DFT results

As4Se2S3 (C2/c), -1.2% uniaxial strain along [100] | rev-vdW-DF2 | onset of strong absorption (10 per μm): 1.405 eV | reflectance at 589 nm: 41.92 % | refractive index at 589 nm: 3.966 | refractive index at 193 nm: 1.587 | extinction coefficient at 193 nm: 1.859
Ba3O8V2 (R-3m), -2% biaxial strain in the (0001) plane | DFT (PBEsol) | hole mass (harmonic mean over directions): 2.150 m_e | energy relative to the unstrained cell: 5.526 meV/atom | mean in-plane stress, positive in tension: -2.707 GPa
Al3Ga3Mn2 (C222) | PET-OMat-S (machine-learned potential) | volume: 14.3 Å³ per atom
Co10CrW (Cm) | WC (remark: doubtful: it includes the strain energy of another functional's geometry) | energy of formation: 0.04 eV per atom
Ni3Sn-type InTi3, -1% uniaxial strain along [1-100] | DFT (PBEsol) | volume: 17.3 Å³ per atom
Ti2PtAl3 (Cmmm) | optB88-vdW | density of states within about 0.2 eV of the Fermi level: 0.674 states/eV per atom
H6IrLa (R-3m) | r2SCAN meta-GGA | mean electron mass: 0.70 electron masses
AgV3 (Pm-3m) | LAK | density of states within about 0.2 eV of the Fermi level: 1.609 states/eV per atom | mean Fermi velocity: 2.350 10⁵ m/s
thortveitite-type Ge2O7Sc2 (C2/m), at 9 GPa | DFT (PBEsol) | median energy of the optical transitions: 8.899 eV
C2Lu3 (P-3m1) | r2SCAN+SOC | density of states within about 0.2 eV of the Fermi level: 0.399 states/eV per atom
V4CdO10 (Amm2), +1.5% uniaxial strain along [001], other dimensions held | r2SCAN meta-GGA | net moment: 0.13 μB per atom
NpPd2Si2 (I4/mmm) | HSE06 hybrid DFT | calculated band gap: 0.00 eV
SiAs (R3m) | r2SCAN+D3(BJ)+SOC | volume: 22.6 Å³ per atom
CoPd5 (P-6m2) | r2SCAN+rVV10 | density of states within about 0.2 eV of the Fermi level: 1.106 states/eV per atom | spin polarisation near the Fermi level: -64.42 % | largest spin moment on one atom: 2.235 μB
Ag6CuSn2 (P-62m) | SG4 | energy of formation: 0.01 eV per atom
CaF6RbRh (F-43m) | RPA@r2SCAN | energy of formation: -2.64 eV per atom
CdNi6Ta (P4/mmm) | PET-OMat-S (machine-learned potential) (remark: without LO-TO splitting) | top optical phonon: 249 cm⁻¹
AgAu2CuSn2 (Immm), +2% uniaxial strain along [100] | AM05 | volume: 18.9 Å³ per atom
O3Sb2 (P63mc), at 8 GPa | r2SCAN meta-GGA | volume: 12.9 Å³ per atom [expt.: O3Sb2 (Fd-3m) at ambient pressure: volume = 17.10 Å³/atom (diffraction)]
Co3MnNi2Pd2 (P-4m2) | DFT-LDA | lowest optical phonon at the zone centre (negative if imaginary): 123.9 cm⁻¹
C2H12N12O4 (C2/c), at 1 GPa | TASK | mean electron mass: 7.04 electron masses
AgCrP2S6 (P2/c), +1.2% uniaxial strain along [001] | rev-vdW-DF2 (remark: not the ground state) | net moment: 0.30 μB per atom
Sb2Sc2Se3Te3 (Imm2) | OFR2 (remark: doubtful: it includes the strain energy of another functional's geometry) | energy of formation: -0.63 eV per atom
GeTa (F-43m) | WC | volume: 24.3 Å³ per atom